Simulation summary

Calculations on GaAl3N3P (Cm) (+1.5% biaxial strain in the (010) plane) with GGA-PBEsol (remark: without LO-TO splitting) yield a top optical phonon of 629 cm-1.
With rev-vdW-DF2, we obtain for GaS (gallium monosulfide) (#194) (starting from the NiAs-type structure) an energy of formation of -0.48 eV/atom. Experimentally, GaS (hexagonal, P63/mmc) has a formation enthalpy of -209.2 kJ/mol, or -1.084 eV/atom (298 K).
With GGA-PBEsol, we obtain for ZnMoPt<sub>6</sub> (#123) a density of states within about 0.2 eV of the Fermi level of 0.662 states/eV per atom, a shear modulus (Hill average) of 106.0 GPa, a Young's modulus (Hill average) of 280.9 GPa, an elastic constant C11 of 379.2 GPa, an elastic constant C12 of 211.8 GPa and an elastic constant C13 of 215.0 GPa.
Calculations on TiMoSi<sub>2</sub> (#71) with GGA-PBEsol yield a density of 5.895 g/cm³, a mean distance to the nearest neighbour of 2.530 Å, a lattice constant a of 3.378 Å, a lattice constant b of 4.409 Å, a lattice constant c of 7.566 Å and a mean distance from the Mo site to its 12 nearest neighbours of 2.740 Å.
Calculations on HfVZn (#129) with r2SCAN meta-GGA yield a resistivity times mean free path, ρλ (along c) of 33.51 10⁻¹⁶ Ω m².
Calculations on HfBC (#194) with DFT-LDA yield an energy of formation of -0.41 eV/atom.
With HSE06 hybrid DFT, we obtain for ZrIrCu (#63) (pressure: 5 GPa) (remark: without LO-TO splitting) a top optical phonon of 245 cm-1.
With GGA-PBEsol, we obtain for TaRh<sub>2</sub>Ni (#123) (remark: without LO-TO splitting) a top optical phonon of 237 cm-1.
Calculations on CdZn<sub>4</sub>S<sub>3</sub>Se<sub>2</sub> (#160) with PBEsol+D3(BJ) yield a computed smallest direct gap of 1.238 eV.
With PBEsol+DMFT, we obtain for V<sub>2</sub>Mn (#139) (biaxial ε<sub>∥</sub> = -1%, (110) plane) a computed band gap of 0.00 eV.
Calculations on Pb<sub>5</sub>Sn<sub>3</sub> (#160) with HSE06 hybrid DFT yield an elastic constant C33 of 59.90 GPa, an elastic constant C44 of 13.05 GPa, a Poisson's ratio (Hill average) of 0.301, a longitudinal speed of sound in a polycrystal of 2.692 km/s, a transverse speed of sound in a polycrystal of 1.436 km/s and an elastic Debye temperature of 140.4 K.
With r2SCAN meta-GGA, we obtain for Bi<sub>2</sub>Sb<sub>4</sub>As<sub>3</sub>Se<sub>3</sub> (#2) (remark: doubtful: the cell and its end members may not have kept one structure) an energy of mixing from Bi2AsSe and Sb2AsSe in the R-3m structure of 1.579 meV/atom.
Calculations on Mg3Y3AuSi2 (P-62m) with PET-OMat-S (machine-learned potential) (remark: without LO-TO splitting) yield a top optical phonon of 295 cm-1.
With PBEsol+SOC, we obtain for rock-salt stannous telluride a volume of 31.0 Å³/atom. In experiments on SnTe (Fm-3m), the volume is 31.11 Å³/atom (diffraction).
Calculations on Ba<sub>4</sub>Pd<sub>4</sub>Te<sub>3</sub>Se (#44) with GGA-PBEsol yield a density of states within about 0.4 eV of the Fermi level of 0.175 states/eV per atom.
With DD-RSH-CAM, we obtain for Mg2SeTe (I-42d) (at 4.5 GPa) a computed band gap of 4.07 eV.